Computed values

Within PBE+D3(BJ), VPbSSe₃ in P3m1 is found to have a volume of 22.1 Å³/atom. Within PBE, Ga4AlAs5 in I-4m2 is found to have a volume of 23.7 Å³/atom. LuLaTa₂O₈ in P2 was studied in PBE, where its volume equals 13.3 Å³/atom. ReMoO6 in P4mm was studied in r2SCAN, where its density of states within about 0.2 eV of the Fermi level equals 0.167 states/eV per atom. Within PET-OMat-S (machine-learned potential), SnZnO₂ in P3m1 (pressure: 10 GPa) is found to have a volume of 13.9 Å³/atom. Within HSE06, a sheet of AlBAs2 is found to have a calculated band gap of 2.20 eV. Within LDA, Co₅Rh in Pmm2 is found to have a magnetic moment of 1.42 μB/atom. In₂Ga₂AlP₅ in R3m (ε_biax = -3.6% in the (0001) plane) was studied in PBEsol, where its volume equals 21.1 Å³/atom. L12 TaCo₃ was studied in LDA, where its volume equals 11.2 Å³/atom. When it is measured, the volume is 12.36 Å³/atom (diffraction). Within PET-MAD-S 1.6 (machine-learned potential), a nanosheet of NiO₂ (in-plane εxx = εyy = +1.5%) is found to have an energy relative to the unstrained cell of 6.083 meV/atom and a mean in-plane stress, positive in tension of 2.834 N/m. TiSiO₄ in Cmmm was studied in PBE+U, where its hole mass (harmonic mean over directions) equals 1.652 m_e. Ba₃SrTa₂O₉ in P-3m1 was studied in LDA, where its electron effective mass equals 0.67 m_e. In8Te4Se3S in P3m1 was studied in PET-OMat-S+D3(BJ) (machine-learned potential), where its shear modulus (Hill average) equals 13.48 GPa, its Young's modulus (Hill average) equals 34.60 GPa, its elastic constant C11 equals 55.24 GPa, its elastic constant C12 equals 20.15 GPa, its elastic constant C13 equals 13.57 GPa and its elastic constant C33 equals 39.26 GPa. PtMoS₄ in P2/m (pressure: 1 GPa) was studied in rev-vdW-DF2, where its volume equals 18.1 Å³/atom. SnSi₃ in P-4m2 (ε_biax = +1.5% in the (001) plane) was studied in PBE, where its calculated smallest direct gap equals 0.449 eV. Within WC, HfSiO₄ in P-42₁m (pressure: 5 GPa) is found to have an electron effective mass of 1.50 m_e. Ga₇PAs₆ in R3m (ε_biax = -2.4% in the (0001) plane) was studied in PBE, where its strain normal to the (0001) plane equals 1.034 %. KNaLi2Se2 in P4mm (-1% biaxial strain in the (001) plane) was studied in PBE+D3(BJ), where its volume equals 21.2 Å³/atom. Within PBEsol, PtNi in R-3m is found to have a density of states within about 0.2 eV of the Fermi level of 1.470 states/eV per atom, a mean Fermi velocity of 3.346 10⁵ m/s, a spin polarisation near the Fermi level of -64.15 % and a largest spin moment on one atom of 0.775 μB. Experiment gives Ni0.5Pt0.5 (alloy, Fm-3m) an ordered moment of 0.28 μB (for Ni, magnetic diffuse neutron scattering). WSSe in R3m was studied in revTPSS, where its calculated band gap equals 0.82 eV. Measurements on WSSe (R3m) find an optical gap of 1.77 eV (film, 1 layer, 295 K, micro-photoluminescence peak). Within PBEsol, Ga₅AlP₄As₂ in Cm is found to have a volume of 21.0 Å³/atom. Sn₄S₅Se₃ in Cm (Cm site ordering, fraction of unlike pairs = 46%) was studied in LDA, where its volume equals 23.0 Å³/atom. ZrPdSi2 in P4/mmm was studied in PBE, where its density equals 6.623 g/cm³, its mean distance to the nearest neighbour equals 2.780 Å, its lattice constant a equals 4.143 Å, its lattice constant c equals 3.708 Å and its mean distance from the Pd site to its 12 nearest neighbours equals 2.830 Å. Within PBE, B3 AlSb is found to have a bulk modulus of 49 GPa. In the lab, AlSb (F-43m) shows a bulk modulus of 58.17 GPa. Within PBEsol, RbH₈InN₄ in P4/n (ε_biax = +1.5% in the (001) plane) is found to have a lattice constant a of 7.705 Å, a lattice constant c of 5.359 Å, a density of 2.760 g/cm³, a mean distance to the nearest neighbour of 1.245 Å, a shortest distance from H to its first shell of neighbours of 1.028 Å and a longest distance from H to its first shell of neighbours of 1.031 Å. alpha-Ga₂O₃ was studied in HSE06+D3(BJ), where its calculated smallest direct gap equals 4.807 eV. In the lab, it shows a smallest direct gap of 5.3 eV (α (corundum)). Within r2SCAN, K₆IrCrF₁₂ in R-3m (pressure: 8 GPa) is found to have a largest spin moment on one atom of 2.729 μB. Within LDA, IrRhCo2 in P2/m is found to have a density of states within about 0.2 eV of the Fermi level of 1.638 states/eV per atom, a spin polarisation near the Fermi level of -37.63 % and a largest spin moment on one atom of 1.687 μB. Within EAM (force field), NiAg in R-3m is found to have a volume of 14.6 Å³/atom. Within HSE03, CaZnO₂ in P-6m2 is found to have a calculated smallest direct gap of 2.427 eV. Within PBEsol, Ga₄PAs₃ in P-4m2 (in the Al₄PAs₃ lattice) is found to have a lowest optical phonon at the zone centre (negative if imaginary) of 68.73 cm⁻¹. Within PBE, Al4AsPSb2 in Pm (Pm order with 46% unlike pairs) is found to have a volume of 25.9 Å³/atom.